[GGA-PBEsol] Co₂CrCuO₄ in No. 12, +0.8% (001) biaxial strain: atomic volume = 10.0 Å³ per atom
[r²SCAN] Cu₃Pb in No. 59: atomic volume = 15.5 Å³ per atom
[MACE-MPA-0 (machine-learned potential)] AsPdYb in No. 189, P = 6 GPa: atomic volume = 18.2 Å³ per atom
[r2SCAN+rVV10] Cl₆GaV₂ in No. 12: atomic volume = 22.5 Å³ per atom
[r²SCAN] Au₂LiMgSc₈Zn₄ in No. 10: atomic volume = 19.5 Å³ per atom
[r²SCAN] AgTi in No. 123: atomic volume = 16.8 Å³ per atom; vs observed: volume = 17.17 Å³/atom (diffraction)
[EAM (force field)] Mo₃Ta₃W₂ in No. 44, +0.5% (010) biaxial strain: atomic volume = 16.6 Å³ per atom
[HSE06+D3] F₆NNbO₂ in No. 12, P = 1 GPa: atomic volume = 13.5 Å³ per atom
[SG4] K2BaIrO5 in Immm, +1% biaxial strain in the (001) plane: atomic volume = 15.9 Å³ per atom
[GGA-PBEsol] Ga₂IrNi₂PtTi₂ in No. 115: atomic volume = 13.6 Å³ per atom
[r²SCAN] tetrabasic lead sulfate (O₈Pb₅S): atomic volume = 18.0 Å³ per atom; vs observed: volume = 17.52 Å³/atom (diffraction)
[GGA-PBEsol] C15 NbCr2 in Fd-3m, +1% uniaxial strain along [110]: atomic volume = 13.5 Å³ per atom; vs observed: unstrained NbCr2 (Fd-3m): volume = 14.13 Å³/atom (diffraction)
[r²SCAN] AgSe in No. 87, -2.4% [001] uniaxial strain: atomic volume = 24.7 Å³ per atom
[GGA-PBEsol] orthorhombic O₃SrZr in No. 62, +3% (100) biaxial strain: atomic volume = 14.2 Å³ per atom; vs observed: unstrained O3SrZr (Pnma): volume = 13.79 Å³/atom (diffraction)
[GGA-PBEsol] BeCN₂ in No. 122, -0.75% (001) biaxial strain: atomic volume = 9.2 Å³ per atom
[HSE] Al₂HfNi₄Sc in No. 187: atomic volume = 14.3 Å³ per atom
[r²SCAN] Y4Ag4Se3STe4 in Pm: atomic volume = 26.9 Å³ per atom
[r²SCAN] Ir₆NbTi in No. 187: atomic volume = 14.6 Å³ per atom
[GGA-PBEsol] Br₄Cl₂In₂Pd in No. 139, -0.5% [001] uniaxial strain: atomic volume = 26.5 Å³ per atom
[HSE] Nb₂Ru₃Ti₂W in No. 99: atomic volume = 15.3 Å³ per atom
[PET-OMat-S (machine-learned potential)] B₄NbTa in No. 71: atomic volume = 9.3 Å³ per atom
[SevenNet-0 (machine-learned potential)] Co₅FeGa₂ in No. 139, -1% [100] uniaxial strain: atomic volume = 11.6 Å³ per atom
[rVV10] SnIrSSe3 in Pm: atomic volume = 22.7 Å³ per atom
[r²SCAN] BaZrSe3 in I4/mcm: atomic volume = 28.5 Å³ per atom
[SOGGA11] BiLu₄P₃ in No. 221: atomic volume = 24.2 Å³ per atom
[r²SCAN] V5Al4 in I4/mmm: atomic volume = 14.1 Å³ per atom
[DFT-LDA] Ca₂O₃Zn in No. 164: atomic volume = 11.7 Å³ per atom
[SOGGA] CoLaO₃ in No. 74: atomic volume = 10.8 Å³ per atom; vs observed: CoLaO3 (Pm-3m): volume = 11.15 Å³/atom (diffraction)
[rev-vdW-DF2] Zr2GePTe2 in P-4m2 (remark: doubtful: two programs disagree under rev-vdW-DF2): atomic volume = 22.8 Å³ per atom
[MACE-MPA-0 (machine-learned potential)] B₅Ga₂N₆P in No. 160, -1% (0001) biaxial strain: atomic volume = 8.0 Å³ per atom
[r²SCAN] Mg₃S₂Sn₂Te₃ in No. 160: atomic volume = 25.4 Å³ per atom
[SevenNet-0+D3(BJ) (machine-learned potential)] C₂F₆Hg₂O₆S₂ in No. 2, P = 6 GPa: atomic volume = 11.5 Å³ per atom; vs observed: C2F6Hg2O6S2 (P-1) at ambient pressure: volume = 15.53 Å³/atom (diffraction)